First-principles data

Q: What does r2SCAN meta-GGA give for CdPb4S5 (space group No. 139) (uniaxial [100] strain of +2%, laterally clamped)?
A: The computed band gap is 0.9 eV.

Q: What does PBEsol+SOC give for HfFeNi6 (space group P4/mmm) (-1% uniaxial strain along [001])?
A: The computed band gap is 0.0 eV.

Task: estimate the r2SCAN meta-GGA result for Al7As3Sb4 (space group No. 160).
Answer: computed band gap 0.8 eV

Q: What does HSE06 hybrid DFT give for Cs2Rb2Mg4Sb3As (space group I4mm)?
A: The computed band gap is 1.6 eV.

Task: estimate the DFT (PBEsol) result for ordered BaZnSe1.5S0.5 (space group No. 6).
Answer: computed band gap 2.0 eV

Q: What does DFT (PBEsol) give for Y6WO12 (space group No. 148)?
A: The computed band gap is 3.0 eV.

Q: What does PBEsol+DMFT give for WNbSi4C6 (space group No. 156)?
A: The computed band gap is 0.0 eV.

Task: estimate the DFT-LDA result for Hf3VNi4 (space group No. 123).
Answer: computed band gap 0.0 eV

Q: What does HSE06 hybrid DFT give for V2MoTe6 (space group No. 187)?
A: The computed band gap is 0.5 eV.

Task: estimate the DFT (PBEsol) result for Au2InSn (space group No. 59) (initial symmetry P21/m).
Answer: computed band gap 0.0 eV

Task: estimate the DFT-LDA result for SrMg2Ag4 (space group No. 139).
Answer: computed band gap 0.0 eV

Q: What does r2SCANh give for Ag2ZnSiS4 (space group No. 7)?
A: The computed band gap is 2.9 eV.
In the lab, Ag2ZnSiS4 (Pc) shows an optical gap of 3.28 eV (at an unstated temperature, by diffuse reflectance spectroscopy).

Q: What does DD-r2SCANH give for SnS2 (space group No. 227)?
A: The computed band gap is 2.4 eV.
In experiments on SnS2 (P-3m1), the band gap is 2.28 eV (single crystal, 300 K, indirect, XPS and IPES).

Task: estimate the DD-PBE0 result for RaSrSTe (space group R3m).
Answer: computed band gap 2.8 eV

Q: What does r2SCANh give for SiBi4Te7 (space group No. 164) (4 GPa) (remark: doubtful)?
A: The computed band gap is 0.7 eV.

Task: estimate the DFT-LDA result for Ba5Se2S2Te (space group Immm).
Answer: computed band gap 1.7 eV

Q: What does r2SCAN meta-GGA give for CoCuAl4 (space group No. 12)?
A: The computed band gap is 0.0 eV.

Task: estimate the HSE06 hybrid DFT result for Y4PdO7 (space group No. 12) (fixed La4PdO7 cell).
Answer: computed band gap 2.0 eV

Q: What does r2SCAN+D3(BJ) give for Hf3Se2Te4 (space group No. 164)?
A: The computed band gap is 0.0 eV.

Q: What does HSE06 hybrid DFT give for Au2CdTe2 (space group No. 11) (fixed In2CdTe2 cell)?
A: The computed band gap is 0.0 eV.

Q: What does SOGGA give for La3Ru2Ge3 (space group No. 12)?
A: The computed band gap is 0.0 eV.

Task: estimate the optB88-vdW result for COTe (space group No. 160).
Answer: computed band gap 2.6 eV

Q: What does MN15-L give for NiAs-type AlP (biaxially strained by -0.75% in the (11-20) plane)?
A: The computed band gap is 0.0 eV.
In experiments on unstrained AlP (phase not stated), the band gap is 2.45 eV (approximate).

Task: estimate the HSE06 hybrid DFT result for Mn6NiBi2 (space group No. 189) (biaxially strained by -3% in the (10-10) plane, cell otherwise fixed).
Answer: computed band gap 0.0 eV

Q: What does WC give for a 2D slab of ordered GeS1.5Te0.5?
A: The computed band gap is 0.0 eV.

Task: estimate the HSE06+D3(BJ) result for C10H6As4S4 (space group No. 69).
Answer: computed band gap 0.5 eV

Task: estimate the DD-RSH-CAM result for CS2 (space group No. 136).
Answer: computed band gap 5.9 eV

Task: estimate the DD-r2SCANH result for SiCl4 (space group I-43m).
Answer: computed band gap 10.0 eV

Task: estimate the HSE06 hybrid DFT result for ZrAgGe2 (space group P4/nmm).
Answer: computed band gap 0.0 eV

Q: What does PBEsol+DMFT give for VSe (space group P63/mmc) (+1% biaxial strain in the (0001) plane) (remark: not the ground state)?
A: The computed band gap is 0.7 eV.

Q: What does DFT (PBEsol) give for VNb5Sn2 (space group No. 115) (biaxially strained by +1.6% in the (100) plane, cell otherwise fixed)?
A: The computed band gap is 0.0 eV.

Task: estimate the vdW-DF-cx result for ordered Mg0.5Zn0.5SnO2 (space group No. 44).
Answer: computed band gap 1.5 eV